Computed values

Within DFT-r2SCAN, CeMnGe (space group P4/nmm) is found to have a highest spin moment in any atom-centred sphere of 3.80 Bohr magnetons. As measured, CeMnGe (P4/nmm) has an ordered moment of 3.15 μB (for Mn, 2 K, neutron powder diffraction).